rock-salt YS (Fm-3m) by DFT (r2SCAN) => average volume per atom 21.1 Å^3/atom; vs experiment: volume 20.65 Å³/atom (diffraction)